Calculated properties

YAl2Si2 in P-3m1, +2.4% uniaxial strain along [1-100], other dimensions held / PW91 / density of states within about 0.2 eV of the Fermi energy: 0.325 states/eV per atom
GaMnSe2I in P2/m, constrained to the MnGaSe2Br lattice / GGA-PBE / density of states within about 0.2 eV of the Fermi energy: 0.364 states/eV per atom / degree of spin polarisation around EF: 8.95 % / highest spin magnetic moment among all atomic sites: 3.851 μB
delta-vanadium(III) nitride / AM05 / density of states within about 0.2 eV of the Fermi energy: 0.827 states/eV per atom
BiPd2La2 in P4/mbm / GGA-PBEsol / density of states within about 0.2 eV of the Fermi energy: 0.673 states/eV per atom
NiPt3GeSi3 in Pm, at 5 gigapascals / GGA-PBE / density of states within about 0.2 eV of the Fermi energy: 0.269 states/eV per atom
AlAg2Co2As in P3m1, under uniaxial strain of +4.5% in the [0001] direction, other dimensions fixed / GGA-PBE / density of states within about 0.2 eV of the Fermi energy: 0.710 states/eV per atom / ΔE vs. the undeformed cell: 7.848 meV/atom / axial stress under uniaxial loading (tensile positive): 3.516 GPa
Li3Ag3PAs in P3m1 / RPBE / density of states within about 0.2 eV of the Fermi energy: 0.041 states/eV per atom
nickel diantimonide in Pnnm, +1.6% (010) biaxial strain / r²SCAN+rVV10 / density of states within about 0.2 eV of the Fermi energy: 0.391 states/eV per atom
neodymium monotelluride in Fm-3m / PBE+U / density of states within about 0.2 eV of the Fermi energy: 1.023 states/eV per atom / Fermi-surface average of vF: 4.120 10⁵ m/s / degree of spin polarisation around EF: 57.65 % / highest spin magnetic moment among all atomic sites: 3.148 μB; vs lab value: ordered moment 1.1 μB (cubic, for Nd, 4.2 K)
ordered W0.5Mo0.5N in P-6m2 / optB88-vdW / density of states within about 0.2 eV of the Fermi energy: 0.436 states/eV per atom
GaCr3 in Pm-3n / LAK / density of states within about 0.2 eV of the Fermi energy: 0.637 states/eV per atom
HfNb2O6 in I4/mmm / DFT-LDA / density of states within about 0.2 eV of the Fermi energy: 0.901 states/eV per atom
TaGe in F-43m / GGA-PBEsol / density of states within about 0.2 eV of the Fermi energy: 0.841 states/eV per atom / Fermi-surface average of vF: 3.758 10⁵ m/s
Ti2CN in P4/mmm / LAK / density of states within about 0.2 eV of the Fermi energy: 0.297 states/eV per atom / Fermi-surface average of vF: 6.417 10⁵ m/s
PbGa2 in Fd-3m / GGA-PBE / density of states within about 0.2 eV of the Fermi energy: 0.444 states/eV per atom
HfVCN in R3m, -1% (0001) biaxial strain / WC / density of states within about 0.2 eV of the Fermi energy: 0.415 states/eV per atom / Fermi-surface average of vF: 4.232 10⁵ m/s / ΔE vs. the undeformed cell: 3.410 meV/atom / avg. in-plane stress (+ = tension): -5.850 GPa
ordered In0.5Al0.5Te in R-3m, constrained to the LiAlTe2 lattice / GGA-PBEsol / density of states within about 0.2 eV of the Fermi energy: 0.373 states/eV per atom / Fermi-surface average of vF: 8.085 10⁵ m/s
InGaNAs in P3m1, +1.2% uniaxial strain along [11-20] / PW91 / density of states within about 0.2 eV of the Fermi energy: 0.121 states/eV per atom
Sn2CGe in P-4m2 / r²SCAN / density of states within about 0.2 eV of the Fermi energy: 0.103 states/eV per atom
NiY2O4 in I4/mmm / DFT-LDA / density of states within about 0.2 eV of the Fermi energy: 0.378 states/eV per atom / degree of spin polarisation around EF: -51.78 % / highest spin magnetic moment among all atomic sites: 0.461 μB
B2 RuAl in Pm-3m / GGA-PBEsol / density of states within about 0.2 eV of the Fermi energy: 0.782 states/eV per atom / GH: 114.5 GPa / E_VRH: 292.3 GPa / elastic stiffness coefficient c11: 336.0 GPa / elastic stiffness coefficient c12: 158.8 GPa / elastic stiffness coefficient c44: 135.9 GPa; vs lab value: shear modulus 106 GPa (polycrystal, experimental column of Table 8), Young's modulus 267 GPa
NbFeCaSrO6 in F-43m / GGA-PBE (remark: doubtful: the run may have ended in a false, metastable or unconverged electronic or spin state) / density of states within about 0.2 eV of the Fermi energy: 0.499 states/eV per atom / degree of spin polarisation around EF: -32.26 % / highest spin magnetic moment among all atomic sites: 2.446 μB
WTiN in Cm, -0.75% (001) biaxial strain / AM05 / density of states within about 0.2 eV of the Fermi energy: 0.361 states/eV per atom / ΔE vs. the undeformed cell: 2.039 meV/atom / avg. in-plane stress (+ = tension): -3.737 GPa
GaNi2As in Pmc2_1, +4.5% [010]/[001] shear strain / vdW-DF-cx / density of states within about 0.2 eV of the Fermi energy: 0.380 states/eV per atom